Task: estimate the PBE0 result for CaPtO3 (space group Cmcm).
Answer: elastic constant C33 351 GPa, elastic constant C44 71.2 GPa and elastic constant C66 89.1 GPa

Task: estimate the r²SCAN+rVV10 result for ZrS3 (space group P21/m).
Answer: E_form -1.44 eV per atom
Experiment gives ZrS3 (P21/m) a formation enthalpy of -619.8 kJ/mol (powder, assessed value from Chemical Thermodynamics of Zirconium).

Q: What does optB88-vdW give for Fe2MnSi (space group Fm-3m)?
A: The lattice parameter along the a axis is 5.588 Å.
In the lab, it shows a = 5.59 Å (diffraction).

Task: estimate the r²SCAN+D3 result for hcp chromium(I) hydride.
Answer: polycrystalline shear modulus G 106 GPa, aggregate Young's modulus 232 GPa, isotropic Poisson ratio ν 0.0944, elastic constant C11 227 GPa, elastic constant C12 11.4 GPa and elastic constant C13 42.0 GPa